With PET-MAD-S 1.6 (machine-learned potential), we obtain for Na2PtF6 in P-3m1 a V/N of 12.4 Å^3/atom. Calculations on Sn3Ge3Pb2 in R3m with PET-MAD-S 1.6 (machine-learned potential) yield a V/N of 32.3 Å^3/atom. Calculations on rorisite (CaFCl) (+1.2% equibiaxial strain in (001)) with HSE06 yield a V/N of 17.5 Å^3/atom. In experiments on unstrained CaFCl (P4/nmm), the volume is 17.23 Å³/atom (diffraction). Calculations on SrBi2O6 in P-31m (under 7.5 GPa pressure) with r2SCAN yield a V/N of 14.8 Å^3/atom. Experimentally, SrBi2O6 (P-31m) at ambient pressure has a volume of 15.77 Å³/atom (diffraction). Calculations on Pd2In3 in P-3m1 with BEEF-vdW yield a V/N of 21.3 Å^3/atom. With PET-OMAD-S (machine-learned potential), we obtain for Rh2Al2Sn in P-3m1 a V/N of 16.6 Å^3/atom. With vdW-DF2, we obtain for Hf5TaVC3 in P3m1 (under 4.5 GPa pressure) a V/N of 16.3 Å^3/atom. With PET-MAD-S 1.6 (machine-learned potential), we obtain for Cd3SeTe2 in P-3m1 a V/N of 26.4 Å^3/atom. With PBEsol, we obtain for SrScAgTe3 in Cmcm a V/N of 27.8 Å^3/atom. With r2SCAN, we obtain for RuCuF6 in P-31c a V/N of 11.9 Å^3/atom. With r2SCAN+rVV10, we obtain for NiTe2 in Cmcm a V/N of 23.0 Å^3/atom. Experiment gives NiTe2 (P-3m1) a volume of 22.94 Å³/atom (diffraction). With PBEsol, we obtain for SnV2Te4 in C2/m a V/N of 24.5 Å^3/atom.